Calculations on YSc2In2N5 (010) in Imm2 (4.6 Å film) with PBEsol0 yield a theoretical direct band gap of 2.640 eV.

With PBE, we obtain for Mg2Ge2AsP3 in C2 a directionally averaged hole effective mass (harmonic mean) of 0.237 mₑ and a ΔH_mix relative to MgGeP2 (I-42d) and MgGeAs2 (I-42d) of 2.550 meV atom⁻¹.

With PBE+rVV10L, we obtain for antiperovskite Mn3AgN in Pm-3m a magnetic moment of 1.99 μ_B/atom.

Calculations on ThAgPO (100) in P4/nmm (5.9 Å film) with r2SCAN yield a theoretical electronic band gap of 0.00 eV.

With PBEsol, we obtain for the (0001) surface of SnO2 in P3221 (10.4 Å film) an IP of 7.38 eV. Measurements on SnO2 (rutile, P42/mnm) find an ionisation energy of 8.5 eV.

With PBE, we obtain for Al2PAs (110) in Pmn2_1 (3.4 Å film) a theoretical direct band gap of 2.675 eV.

With PET-OMat-S (machine-learned potential), we obtain for Mg2HgZn2Te5 in R3m a bulk modulus K of 36 GPa.

With r2SCAN, we obtain for a neutral vacancy on the Ti sublattice in TiTaRe2 in Fm-3m (32-atom cell, from the pure elements) a defect formation energy of 6.15 eV.

With PBEsol, we obtain for a neutral vacancy on the Zn sublattice in Mg2CdZnTe4 in P3m1 (32-atom cell, from the pure elements) (remark: doubtful) a defect formation energy of 2.42 eV.

With PBEsol, we obtain for Zr6CoAlGa in P-6 a mass per unit volume of 6.710 g/cm³, a mean nearest-neighbour distance of 2.735 Å, a cell length a of 7.807 Å, a lattice constant c of 3.296 Å, an Al–neighbour distance averaged over the 11 closest atoms of 3.001 Å and a Ga–neighbour distance averaged over the 11 closest atoms of 2.980 Å.

With PBE+D3(BJ), we obtain for In6Al12CN17 in Cm a maximum site-projected spin moment of 0.391 μB.

Calculations on HfCoNiSi2 in I-4m2 with PBEsol yield an average volume per atom of 13.1 Å³ per atom.

With PBE, we obtain for zinc-blende ZnS in F-43m a frequency of the highest optical mode at Γ in the computed cell of 309.4 1/cm.

Calculations on marcasite FeTe2 (001) (3.9 Å film) with r2SCAN (remark: doubtful) yield a surface energy per unit area of 0.83 J/m².

With PBE+D3, we obtain for In3As2Sb (11-20) in P3m1 (6.6 Å film) a theoretical electronic band gap of 0.33 eV.

With PBEsol, we obtain for CdMgO2 in R-3m a cell length a of 3.142 Å, a lattice constant c of 15.71 Å, a mass per unit volume of 6.258 g/cm³, a mean nearest-neighbour distance of 2.192 Å and a minimum interatomic distance of 2.142 Å.

With PBEsol, we obtain for L10 NiPt (110) in P4/mmm (7.6 Å film) a surface energy per unit area of 2.42 J/m².

With PBE+D4, we obtain for a neutral vacancy on the Cd sublattice in Al2Cd in I4/mmm (27-atom cell, Cd-rich) (remark: doubtful: it includes the strain energy of another functional's geometry) a defect formation energy of 0.78 eV.

Calculations on C16 Zr2Ni (101) (4.1 Å film) with PBE yield a surface energy per unit area of 1.70 J/m².

Calculations on a neutral S vacancy in 2H-LiNbS2 in P63/mmc (32-atom cell, from the pure elements) with PBEsol yield a defect formation energy of 3.89 eV.

Calculations on orthorhombic PdSn (001) (6.3 Å film) with PBEsol yield a vacuum work function of 4.32 eV.

With PBEsol, we obtain for Pt (110) in Fm-3m (7.0 Å film) a density of states N(E) averaged over approximately E_F ± 0.2 eV of 1.931 states/eV per atom.

With optB88-vdW, we obtain for a neutral vacancy on the S sublattice (site 1 of 4) in Ta3NbS8 in C2/m (24-atom cell) a density of states N(E) averaged over approximately E_F ± 0.4 eV of 0.473 states/eV per atom.

With WC, we obtain for F substituting for O (site 4 of 4) in Re3MoO12 in P4/mmm (1 in 24) a density of states N(E) averaged over approximately E_F ± 0.4 eV of 0.222 states/eV per atom.

With LDA, we obtain for the (001) surface of NbIrSi in Pnma (10.9 Å film) a density of states N(E) averaged over approximately E_F ± 0.2 eV of 0.711 states/eV per atom.

With PET-OMAD-S (machine-learned potential), we obtain for In2AlNSb2 (100) in I-4m2 (8.2 Å film) a surface energy per unit area of 0.43 J/m².

Calculations on a Co-for-Ni substitution (site 1 of 2) in MnNi2TiO6 in R3 (1 in 8) with PBE yield a cell spin magnetic moment of 5 μB and a maximum site-projected spin moment of 2.388 μB.

With MACE-MPA-0 (machine-learned potential), we obtain for Mn substituting for Ni in Co3NiSi4 in R3 (1 in 4) a substitutional energy of 0.07 eV.

Calculations on a (001) slab of S phase (MgCuAl2) (3.5 Å film) with BLYP yield a vacuum work function of 3.43 eV.

Calculations on Cu3Al4 in C2/m with EAM (force field) (remark: doubtful: it relaxed to a cell whose proportions differ from the given one's by over 8%; without LO-TO splitting) yield a highest Γ-point phonon frequency of 374 1/cm.

Calculations on neutral interstitial Se in Mo2S3Se in P-3m1 (36-atom cell) with B3LYP yield a theoretical width of the largest electronic gap close to E_F of 0.675 eV and a theoretical ε(lowest unoccupied) − ε(highest occupied) of 0.675 eV. When Mo2S3Se (alloy, P63/mmc) is measured, the optical gap is 1.79 eV (1 layer, photoluminescence).

With rev-vdW-DF2, we obtain for half-Heusler NbCoSb a density of states N(E) averaged over approximately E_F ± 0.4 eV of 1.255 states/eV per atom.